GdMgAu2 in I4/mmm by r2SCAN+rVV10 => net magnetic moment μ 1.87 μ_B/atom
CuNiF6 in P-1 by r2SCAN+U (remark: the magnetic order is undecided) => net magnetic moment μ 0.00 μ_B/atom
SiBrF3 in R3m by HSE06 => calculated bandgap 6.95 eV
GdCo2Si2 in I4/mmm by r2SCAN => maximum local moment m_max 7.11 Bohr magnetons, saturation magnetization 0.00 T, Fermi-level spin polarization magnitude 0.0 %, energy of the lowest non-ferromagnetic order relative to the ferromagnetic state -31.5 meV per magnetic atom
Ni3Zr4S8 in Cm by r2SCAN => rigidity modulus 52 GPa, E 133 GPa
Cs2HgPb in P6_3/mmc by r2SCAN+rVV10 => V/N 43.9 A^3/atom
ZrMnCoRh in F-43m by r2SCAN => maximum local moment m_max 3.88 Bohr magnetons, saturation magnetization 0.98 T, Fermi-level spin polarization magnitude 60 %, energy of the lowest non-ferromagnetic order relative to the ferromagnetic state 131.2 meV per magnetic atom
LaPtAu in Ima2 by r2SCAN+rVV10 => rigidity modulus 18.3 GPa, E 51.8 GPa
AgMn3CrSe5 in R3m by r2SCAN => maximum local moment m_max 4.18 Bohr magnetons, saturation magnetization 0.00 T
BaHfN2 in P4/nmm by r2SCAN+rVV10 => net magnetic moment μ 0.00 μ_B/atom
MnPtGa in Ima2 by r2SCAN => V/N 15.3 A^3/atom; vs experiment: MnPtGa (P63/mmc): volume = 15.08 Å³/atom (diffraction)
AlTiMoO6 in Cmmm by HSE06 => calculated E_g^dir 1.88 eV
Ho4CoNi3 in Pm by r2SCAN (remark: 4f moments left out) => maximum local moment m_max 1.29 Bohr magnetons, saturation magnetization 0.00 T, Fermi-level spin polarization magnitude 0.0 %, energy of the lowest non-ferromagnetic order relative to the ferromagnetic state -12 meV per magnetic atom
CaGdAgS3 in C2/m by r2SCAN+rVV10 => calculated bandgap 2.29 eV
RbCrH4 in P-62m by r2SCAN => ρ_calc 2.90 g/cc, formation energy ΔE_cp relative to the most competing phases 10 meV per atom, cohesive energy E_c 2.43 eV per atom
Sr2Fe2OSe2F2 in I4/mmm by r2SCAN => calculated bandgap 0.71 eV
barium hexafluoropalladate (BaPdF6) in R-3m by r2SCAN+rVV10 => ρ_calc 5.24 g/cc, formation energy ΔE_cp relative to the most competing phases -199 meV per atom, cohesive energy E_c 4.15 eV per atom
CsLi2Bi in Pmmn by r2SCAN+rVV10 => net magnetic moment μ 0.00 μ_B/atom
tin selenide (SnSe) in Pnma by vdW-DF-cx => V/N 26.0 A^3/atom; vs experiment: SnSe (Fm-3m): volume = 27.27 Å³/atom (diffraction)
magnesium bromide chloride (MgBrCl) in P2_1/c by HSE06+D3 => enthalpy of formation -1.90 eV per atom
Cd2TeSe in I-42d by r2SCAN => net magnetic moment μ 0.00 μ_B/atom
Co15Ni8B6 in Fm-3m by r2SCAN => calculated bandgap 0.00 eV
Zn3Al2Te6 in R3 by HSEsol => net magnetic moment μ 0.00 μ_B/atom
tungsten oxydichloride (WOCl2) in P4_2/mcm by r2SCAN+U => calculated bandgap 1.52 eV